Compound	Space group	System	Functional	Volume [Å3/atom]	experimental value
carbon	R3̄m, No. 166	-0.5% uniaxial deformation along [11̄00]	GFN1-xTB (tight binding)	9	unstrained C (Fd-3m): volume = 5.67 Å³/atom (323 K, diffraction)